Compound; Symmetry; Case; Method; Remark; Result; experiment
MoVRuC; P-3m1; -; GGA-PBEsol; -; bulk modulus 278 GPa; -
ordered MgS0.8Te0.2; I-4m2; +2% (001) biaxial strain; r2SCAN+D3(BJ)-ATM; -; mean atomic volume 24 Å^3/atom; -
Y2S3; R-3; in the Sc2S3 lattice; r²SCAN; -; "lowest Γ-point phonon frequency excluding acoustic modes (imaginary reported as negative) 78.65 cm⁻¹; orientationally averaged electronic relative permittivity ε_r,∞ 6.235; n_∞ (orientational average) 2.497; optical anisotropy Δn (n_e − n_o) -0.101"; unstrained Y2S3 (P21/m): refractive index 2.61 (at 589 nm)
FrRb3TeSe; I212121; -; HSE; -; mixing enthalpy with respect to P-4m2 FrRb3Te2 and P-4m2 FrRb3Se2 5.941 meV atom⁻¹; -
Be3MgSeTe3; R3m; uniaxial [0001] strain of -0.8%; GFN1-xTB (tight binding); -; "strain-induced change in total energy 0.698 meV atom⁻¹; stress along the uniaxial loading direction (positive for tension) -1.307 GPa"; -
Cs2ZrCl6; P-3m1; uniaxial [1-100] strain of +1%; HSE12+SOC; -; computed VBM–CBM gap 5.5 eV; Cs2ZrCl6 (Fm-3m): optical gap 4.77 eV (nanostructure, UV-visible absorption onset)
Pd2Ag2Zn; I4/mmm; -; r²SCAN; -; "unit-cell parameter a 2.931 Å; c 17.96 Å; ρ_calc 10.63 g/cc; avg. NN distance r_NN 2.689 Å"; -
Ti2In; Cmcm; -; GGA-PBEsol; -; E_f -0.2 eV/atom; -
Y3InN; Pm-3m; -; GGA-PBEsol; -; "DOS within ~0.4 eV of E_F 0.382 states/eV per atom; modulus of rigidity (Hill average) 70.10 GPa; Young's modulus (Voigt–Reuss–Hill average) 168.5 GPa; elastic stiffness coefficient c11 193.7 GPa; elastic stiffness coefficient c12 44.55 GPa; elastic stiffness coefficient c44 67.28 GPa"; -
InSnBi; F-43m; -; PET-OMAD-S (machine-learned potential); without LO-TO splitting; ω_max(Γ) 103 cm⁻¹; -
BaCuZn2; R-3m; -; PET-OMAD-S (machine-learned potential); -; "modulus of rigidity (Hill average) 18.21 GPa; Young's modulus (Voigt–Reuss–Hill average) 48.33 GPa; elastic stiffness coefficient c11 106.2 GPa; elastic stiffness coefficient c12 43.46 GPa; elastic stiffness coefficient c13 17.18 GPa; elastic stiffness coefficient c33 69.44 GPa"; -
InBi; P4/nmm; +2.4% (001) biaxial strain; GGA-PBEsol; without LO-TO splitting; ω_max(Γ) 108 cm⁻¹; -
BaScGeF; P4/nmm; +2% (110) biaxial strain; GGA-PBEsol; doubtful; static dielectric constant κ 22; -
TiSb2Rh9; P-3m1; -; GAM; -; E_f -0.5 eV/atom; -
BaAl2ZrO6; P-3m1; in the PbAl2ZrO6 lattice; HSE; -; computed smallest direct gap 3.853 eV; -
V2AlC; R-3m; -; r²SCAN; -; "DOS within ~0.2 eV of E_F 0.859 states/eV per atom; Fermi velocity averaged over the Fermi surface 2.480 10⁵ m/s"; -
MgRh5; R32; at a pressure of 3 GPa; HSE; -; mean atomic volume 14 Å^3/atom; -
Cu2HgSiSeTe3; Cm; uniaxial [100] strain of -3.6%; PET-OMAD-S (machine-learned potential); without LO-TO splitting; ω_max(Γ) 370 cm⁻¹; -
BaLa2O4; Fd-3m; -; r2SCAN+D3(BJ)-ATM; -; electron effective mass 0.52 m₀; -
ZrNiGeSi; Pmn21; -; r²SCAN; -; room-temperature resistivity 59 uOhm cm; -
SbTaO4; I4_1/a; -; evGW@r2SCAN; -; computed VBM–CBM gap 3.6 eV; SbTaO4 (Pna21): band gap 3.7 eV (powder, diffuse reflectance)
CsHSe; R3m; -; GGA-PBEsol; -; "elastic stiffness coefficient c13 7.69 GPa; elastic stiffness coefficient c33 9.17 GPa; elastic stiffness coefficient c44 7.15 GPa; Poisson's ratio (Hill) 0.358; aggregate compressional wave velocity V_P 1.992 km s⁻¹; shear sound speed (polycrystalline) 0.938 km s⁻¹"; -
ordered Ba0.25Ca0.75Te; P4/mmm; -; SevenNet-l3i5+D3(BJ) (machine-learned potential); -; "modulus of rigidity (Hill average) 17.51 GPa; Young's modulus (Voigt–Reuss–Hill average) 45.27 GPa; elastic stiffness coefficient c11 58.11 GPa; elastic stiffness coefficient c12 34.30 GPa; elastic stiffness coefficient c13 16.13 GPa; elastic stiffness coefficient c33 79.03 GPa"; -
Ca2NiPd; Fm-3m; -; PET-OMat-S (machine-learned potential); -; "modulus of rigidity (Hill average) 17.68 GPa; Young's modulus (Voigt–Reuss–Hill average) 47.72 GPa; elastic stiffness coefficient c11 65.94 GPa; elastic stiffness coefficient c12 46.45 GPa; elastic stiffness coefficient c44 26.32 GPa; Poisson's ratio (Hill) 0.350"; -